When ordered Hg0.8Cd0.2Se0.4Te0.6 in #44 is calculated with DFT (PBEsol), the softest optical mode frequency at q = 0 (negative if unstable) is 16.09 1/cm.

We ran HISS on MoNiCu in I4mm and found that its DOS near EF (about ±0.2 eV) is 0.442 states/eV per atom and its ⟨vF⟩ is 6.357 10⁵ m/s.

We ran r2SCAN meta-GGA on PdPtAuCu2 in #8 (pressurized to 10 GPa) and found that its maximum distance from Pt to its first-shell neighbors is 2.749 Å and its volume change is -4.707 %.

We ran r2SCAN meta-GGA on Ta2MoW5 in P-4m2 and found that its density ρ is 17.57 g/cm³, its average distance from each atom to its closest neighbor is 2.762 Å, its unit-cell parameter a is 4.518 Å, its lattice constant c is 6.375 Å and its average nearest-neighbor distance at the 8-coordinate Mo site is 2.763 Å.

When Ba2P in #225 is calculated with HSE06 hybrid DFT, the DOS near EF (about ±0.2 eV) is 0.445 states/eV per atom and the ⟨vF⟩ is 5.264 10⁵ m/s.

We ran DFT (PBEsol) on chalcopyrite CuBSe2 (under biaxial strain of -1.5% in the (100) plane) and found that its ΔE vs. the undeformed cell is 3.484 meV per atom and its mean in-plane stress σ∥ (positive = tensile) is -2.273 GPa.

When VTaNbIr in #216 is calculated with mBEEF, the DOS near EF (about ±0.2 eV) is 0.508 states/eV per atom.

We ran r2SCAN meta-GGA on ordered BaZn1.5Cd0.5O3 in #5 and found that its V/N is 14.0 Å³/atom.

We ran DFT (PBEsol) on Sn2Si3 in Imm2 (at 6 GPa) and found that its softest optical mode frequency at q = 0 (negative if unstable) is 23.14 1/cm.

When Mg5ZnS2Te4 in #156 is calculated with HSE06 hybrid DFT, the calculated lowest direct band-gap energy E_dir is 2.505 eV and the hole conductivity effective mass (directional harmonic mean) is 0.484 m0.

We ran DFT (PBEsol) on YVSe4 in #141 and found that its formation energy is -0.98 eV per atom.

When ordered MgTe0.25Se0.75 in #221 (under biaxial strain of +1% in the (111) plane) is calculated with DFT (PBEsol), the V/N is 22.0 Å³/atom.

We ran HSE06 hybrid DFT on CdAl2S4 in I-4 (on the lattice of CdAl2Se4) and found that its calculated lowest direct band-gap energy E_dir is 3.465 eV. In experiments on unstrained CdAl2S4 (tetragonal, I-4), the band gap is 4.2 eV (approximate).

We ran TPSSh on ordered CaTe0.2Se0.8 in #71 and found that its calculated band gap is 2.42 eV.

When SrLaCu2P2 in #164 is calculated with DFT-LDA, the V/N is 19.3 Å³/atom.

When PbCaF4 in #141 is calculated with DFT (PBEsol), the softest optical mode frequency at q = 0 (negative if unstable) is 81.72 1/cm, the ⟨ε∞⟩ is 2.906, the n∞ (orientational average) is 1.705 and the Δn (ne − no) is 0.004.

We ran DFT (PBEsol) on VW3CN3 in #187 and found that its V/N is 9.7 Å³/atom.

When ZrMoGe4 in Cmmm is calculated with HSE06 hybrid DFT (remark: doubtful: it includes the strain energy of another functional's geometry), the formation energy is -0.22 eV per atom.

When LiBeAs in P63/mmc is calculated with DFT (PBEsol), the Debye temperature from elastic constants is 455.1 K.

We ran PET-OMAD-S (machine-learned potential) on ZnWO4 in P2/c (remark: without LO-TO splitting) and found that its top zone-centre optical mode is 875 1/cm. Measurements on it find a highest zone-centre phonon of 906.9 cm⁻¹ (wolframite, highest Raman-active mode (Ag); infrared modes not listed, Raman spectroscopy).

We ran DFT (PBEsol) on LaSc3 in #187 and found that its ρ0λ averaged over transport directions is 13.74 10⁻¹⁶ Ω m², its bulk resistivity × MFP, basal plane is 14.09 10⁻¹⁶ Ω m², its (ρλ)_c is 13.11 10⁻¹⁶ Ω m², its ν_VRH is 0.293, its speed of sound (longitudinal, polycrystalline) is 4.209 km s⁻¹ and its polycrystalline transverse sound velocity is 2.278 km s⁻¹.

We ran DFT (PBEsol) on NaHTe in #11 (remark: doubtful: two programs disagree under PBEsol) and found that its softest optical mode frequency at q = 0 (negative if unstable) is -149.9 1/cm.

We ran PET-OMat-S (machine-learned potential) on VMo2 in #164 and found that its bulk modulus B is 231 GPa.

When YbMn2Sb2 in #164 is calculated with r2SCAN meta-GGA, the formation energy is -0.64 eV per atom.

We ran MACE-MPA-0+D3(BJ) (machine-learned potential) on Cu2ScGaSe4 in I-42m and found that its softest optical mode frequency at q = 0 (negative if unstable) is 33.22 1/cm.

We ran DFT-LDA on W3Hg in #223 (remark: doubtful: it includes the strain energy of another functional's geometry) and found that its formation energy is 0.51 eV per atom.

We ran PET-OMAD-S (machine-learned potential) on alpha-AgGaO2 (under biaxial strain of -1% in the (0001) plane) and found that its ΔE vs. the undeformed cell is 2.242 meV per atom and its mean in-plane stress σ∥ (positive = tensile) is -3.055 GPa.

When LiF in #225 is calculated with DFT-LDA, the V/N is 7.7 Å³/atom. In the lab, it shows a volume of 8.17 Å³/atom (diffraction).

When In3BAsSb3 in #160 is calculated with PET-OMat-S (machine-learned potential), the formation energy is 0.17 eV per atom.

When ordered RbAuSe0.5Te0.25S0.25 in #44 is calculated with r2SCAN meta-GGA, the ⟨ε∞⟩ is 4.429 and the n∞ (orientational average) is 2.105.

We ran HSE12 on NaBiTe2 in R-3m and found that its softest optical mode frequency at q = 0 (negative if unstable) is 55.46 1/cm.

When BiCuO4 in #65 is calculated with DFT (PBEsol), the softest optical mode frequency at q = 0 (negative if unstable) is 112.0 1/cm.